Simulation summary

Measurements on unstrained SiC (2H, P63mc) find a band gap of 3.33 eV. With DD-r2SCANH, we obtain for 2H-silicon carbide (-1.5% biaxial strain in the (11-20) plane) a calculated band gap of 3.44 eV. Calculations on Al₂BaGe₂O₈ (space group P3̄) with DD-RSH-CAM yield a calculated smallest direct gap of 8.732 eV. With PET-OMat-S (machine-learned potential), we obtain for AgInS₅Zn₃ (space group P1) (at 4 GPa) a volume of 20.9 Å³/atom. In the lab, unstrained AgAlO2 (Pna21) shows a volume of 12.73 Å³/atom (diffraction). Calculations on silver aluminum oxide (space group Pna2₁) (+3% uniaxial strain along [001]) with mBEEF yield a volume of 13.1 Å³/atom.